First-principles data

formula	space group	case	theory	remark	result	experimental value
SrCuSeF	No. 129	-	DFT (PBEsol)	-	atomic volume 17.7 Å^3/atom	volume = 18.25 Å³/atom (diffraction)
As5P	-	sheet	DFT (PBEsol)	-	cell parameter a 3.635 Å; lattice parameter b 13.23 Å; mean nearest-neighbour distance 2.414 Å; distance between the outermost atomic planes 2.602 Å	-
Fe9Al2Ga	No. 164	-	r2SCAN meta-GGA	-	density of electronic states g(E) within roughly 0.4 eV on either side of the Fermi level 0.454 states/eV per atom; spin polarization near the Fermi level -45.85 %; highest spin magnetic moment among all atomic sites 2.579 Bohr magnetons	-
Ti7FeN2	No. 225	-	MACE-MPA-0 (machine-learned potential)	not the ground state	longitudinal sound speed in the polycrystalline material 6.907 km s⁻¹; speed of sound (shear waves, polycrystal) 3.642 km s⁻¹; θD from the mean sound velocity 504.4 K	-
NaHg	No. 166	at 4 GPa	r2SCAN meta-GGA	-	density of electronic states g(E) within roughly 0.4 eV on either side of the Fermi level 0.360 states/eV per atom; enthalpy relative to the Pmma phase 130.5 meV atom⁻¹	-
MoF3	No. 221	-	SCAN	-	highest spin magnetic moment among all atomic sites 2.538 Bohr magnetons	MoF3 (rhombohedral VF3 type, R-3c): ordered moment = 3 μB (for Mo, approximate, neutron diffraction)
Bi2Sb2STe5	R3m	+2% uniaxial strain along [11-20], other dimensions held	HSE06+D3	-	calculated smallest direct gap 0.747 eV; elastic strain energy 2.534 meV atom⁻¹; uniaxial stress (tension positive) 1.403 GPa	-
CO2-V	-	-	Hartree-Fock	-	calculated smallest direct gap 20.54 eV	-
PbBi2O6	No. 162	at 7.5 GPa	r2SCAN meta-GGA	-	atomic volume 14.8 Å^3/atom	-
Hg3Zn3Se4Te2	No. 8	-1.6% biaxial strain in the (100) plane	vdW-DF-C09	-	calculated energy gap 0.00 eV	-
CaCuBi	No. 216	-	DFT (PBEsol)	-	atomic volume 23.7 Å^3/atom	-
Cd2Zn2SSe3	No. 156	-	DFT (PBEsol)	-	softest optical mode frequency at q = 0 (negative if unstable) 28.51 cm⁻¹	-
CoAlNO	No. 26	-	LAK	not the ground state	net magnetization 0.75 Bohr magnetons per atom	-
CuZnGaSe3	No. 8	-	r2SCAN meta-GGA	-	atomic volume 22.3 Å^3/atom	-
Ba3IrO5	No. 71	-	MACE-MPA-0 (machine-learned potential)	-	formation energy -2.15 eV per atom	-
Fe6GaGe	No. 123	+3% biaxial strain in the (001) plane	DFT (PBEsol)	-	density of electronic states g(E) within roughly 0.2 eV on either side of the Fermi level 0.568 states/eV per atom; spin polarization near the Fermi level -60.06 %; highest spin magnetic moment among all atomic sites 2.389 Bohr magnetons; MCA energy (positive for easy-axis anisotropy) -0.005 meV atom⁻¹; Ku -0.062 MJ/m³; orbital part of the moment on the most strongly magnetic element 0.056 Bohr magnetons	-
AuCuGaAl	No. 216	-	DFT (PBEsol)	-	atomic volume 14.9 Å^3/atom	-
LuCr4C4	No. 87	-	SevenNet-0 (machine-learned potential)	-	softest optical mode frequency at q = 0 (negative if unstable) 104.0 cm⁻¹	-
Rb2PuO2Cl4	No. 12	-	r²SCANh	-	calculated energy gap 2.51 eV	-
C6H8I4Hg2N2	No. 2	-	PET-MAD-S 1.6+D3(BJ) (machine-learned potential)	-	softest optical mode frequency at q = 0 (negative if unstable) 19.91 cm⁻¹	-
La2Pd4P3	No. 119	-	DFT (PBEsol)	-	elastic modulus C33 237.1 GPa; elastic modulus C44 45.07 GPa; Voigt-Reuss-Hill Poisson ratio ν_VRH 0.330; longitudinal sound speed in the polycrystalline material 5.092 km s⁻¹; speed of sound (shear waves, polycrystal) 2.565 km s⁻¹; θD from the mean sound velocity 324.9 K	-
Ba2Mg2SiGe	No. 26	-	B3LYP	-	calculated smallest direct gap 0.863 eV; median optical excitation energy 2.795 eV	-
Ru3Co2	No. 139	-1.2% uniaxial strain along [001]	PET-OMat-S (machine-learned potential)	-	atomic volume 12.6 Å^3/atom	-
Xe	Fm-3m	at 4 GPa	HSE06+D3	-	calculated energy gap 7.55 eV	Xe (solid) at ambient pressure: band gap = 9.28 eV (Wannier exciton series limit, exciton absorption spectra)
Cs2H2SSe	P-1	at 1.5 GPa	DFT (PBEsol)	-	atomic volume 24.7 Å^3/atom	-
Cr7Ni	Im-3m	-	PET-OMat-S (machine-learned potential)	-	atomic volume 11.5 Å^3/atom	-
Mg3MoO6	R3	-	MACE-MPA-0 (machine-learned potential)	-	atomic volume 11.0 Å^3/atom	-
InB6As7	No. 146	-	SOGGA	-	B0 123 GPa	-
Ru4Ni	Immm	-	r2SCAN meta-GGA	-	formation energy 0.12 eV per atom	-
LiNbRhTl	No. 216	-	optB88-vdW	-	me* 0.33 m₀	-
Mg2PN3	Cmce	-	WC	-	calculated energy gap 3.25 eV	Mg2PN3 (Cmc21): optical gap = 5.0 eV (at an unstated temperature, by diffuse reflectance spectroscopy)
HP1-SiS2	No. 14	+2.4% shear strain between [010] and [100]	BLYP+D3	doubtful	me* 0.62 m₀	-